Calculated properties

Hf1 Rh2 Sb2 Zr1 (R3m) / r2SCAN shifted to the HSE06 gap / calculated onset above band gap 0.94 eV / onset of direct absorption at 10 per μm 2.50 eV / direct absorption at 589 nm 0.0060 per μm / efficiency of an ideal solar cell 0.5 μm thick by direct absorption 7.9 %
CaCuSbTe3 (P21/m) / r2SCAN+rVV10 / elastic constant (C11) 46.2 GPa / elastic constant (C12) 25.0 GPa / elastic constant (C13) 38.9 GPa / elastic constant (C22) 89.7 GPa / elastic constant (C23) 22.8 GPa / elastic constant (C33) 56.0 GPa
Au6 Ba2 Bi1 Zn1 (C2/m) / r2SCAN / states at Fermi level with spin-orbit coupling 0.34 per eV per atom
Ca2 Pd4 Sn3 (Cmce) / r2SCAN / interband ε2 (3 eV) 7.2 / interband ε2 (5 eV) 7.0
C₁₀H₈O₅ (P-1) / r2SCAN+rVV10 / elastic constant (C44) 7.3 GPa / elastic constant (C55) 8.5 GPa / elastic constant (C66) 5.3 GPa / elastic constant (C14) 1.2 GPa / elastic constant (C15) -0.7 GPa / elastic constant (C16) -1.3 GPa
Hg1 Li1 O4 V1 (P-42₁m) / r2SCAN+rVV10 / hole mass (in the ab plane) 3.1 m_e / hole mass (along c) 10 m_e
pyrochlore cadmium pyroniobate / r2SCAN / volume 12.7 Å³ per atom [measured: volume 12.67 Å³/atom (diffraction)]
Co9 Nb2 Zr1 (R-3m) / r2SCAN / plasma frequency 2.61 eV / rms Fermi velocity 1.75 ×10⁵ m/s / resistivity times mean free path 14.5 ×10⁻¹⁶ Ω m² / lowest plasma frequency 2.41 eV / highest plasma frequency 2.71 eV / resistivity times mean free path along best axis 13.6 ×10⁻¹⁶ Ω m²
ZrFeAs2 (P4/nmm) / r2SCAN / field gradient Vzz (Zr) -1.68 ×10²¹ V/m² / field gradient's asymmetry (Zr) 0.00 / quadrupole coupling size (Zr) 7.16 MHz / highest NQR line (Zr) 2.15 MHz / field gradient Vzz (Fe) 1.61 ×10²¹ V/m² / field gradient's asymmetry (Fe) 0.00
Ni3 Ta2 Zn1 (P6₃/mmc) / r2SCAN / colour CIELAB (L*) 82 / colour CIELAB (a*) -1 / colour CIELAB (b*) 2 / colour CIELAB (C*) 2
Ga2 Si5 Y4 (P2/m) / r2SCAN / absorption of a small sphere in water (400 to 700 nm) 13 μm²/μm³ / absorption of a small sphere in water (700 to 1350 nm) 4.5 μm²/μm³
As2 Hf3 Ni4 Sb2 (I-42m) / r2SCAN shifted to the HSE06 gap / refractive index at 589 nm (across c) 4.65 / refractive index at 589 nm (along c) 4.55
B4 Nb5 Ru10 Ti1 (P4/m) / r2SCAN / resistivity times mean free path along worst axis 74.0 ×10⁻¹⁶ Ω m²
La4 Y5 (I4/mmm) / r2SCAN / states at the Fermi level 0.91 per eV per atom
In5 La4 Sc1 (P4/mmm) / r2SCAN / shear modulus 24.6 GPa / Young's modulus 64.1 GPa / Poisson ratio 0.30 / density 6.69 g/cm³ / hydrostatic bulk modulus 53.5 GPa / universal anisotropy index 2.5
C₁₈H₃₀N₁₂NiO₈S₆ (P-1) / r2SCAN+rVV10 / electrons per atom (filled shells, N 2p) 3.7 / band centre from the valence band top (filled shells, N 2p) -6.45 eV / electrons per atom (filled shells, H 1s) 0.5 / band centre from the valence band top (filled shells, H 1s) -7.53 eV / electrons per atom (filled shells, S 3p) 3.4 / band centre from the valence band top (filled shells, S 3p) -2.93 eV